DFT results

- aluminate sodalite Ca4Al6WO16 in I-43m: r2SCANh single-crystal elastic constant C33 117 GPa, single-crystal elastic constant C44 57.9 GPa, single-crystal elastic constant C66 57.9 GPa
- antifluorite Na2S in Fm-3m: optB86b-vdW lattice parameter along the a axis 6.521 Å; vs measured: a = 6.539 Å (antifluorite)
- hafnium indium carbide MAX phase in P63/mmc: BEEF-vdW formation energy -0.67 eV atom⁻¹
- fcc iridium: OFR2 single-crystal elastic constant C33 636 GPa, single-crystal elastic constant C44 274 GPa, single-crystal elastic constant C66 274 GPa; vs measured: C44 256 GPa (single crystal, 300 K)
- orthorhombic antimony selenoiodide (SbSeI) in Pnma, geometry optimized at the r²SCAN+rVV10 level: CAM-B3LYP calculated smallest valence-to-conduction band separation at the same k-point 4.45 eV
- CsCl-type TmCd: PBEsol polycrystalline shear modulus G 30.8 GPa, E (polycrystalline average) 80.5 GPa, isotropic Poisson's ratio 0.306, single-crystal elastic constant C11 88.9 GPa, single-crystal elastic constant C12 59.1 GPa, single-crystal elastic constant C13 59.1 GPa
- orthorhombic calcium zirconate: LDA volume 12.3 Å³ per atom; vs measured: volume 12.87 Å³/atom (diffraction)
- CsCl-type CsBr in Pm-3m: revPBE highest phonon frequency as q → 0 including the nonanalytic term 90.9 1/cm, wavenumber of the LO mode at the zone centre 90.9 1/cm; vs measured: zone-centre LO phonon 113 cm⁻¹ (CsCl type)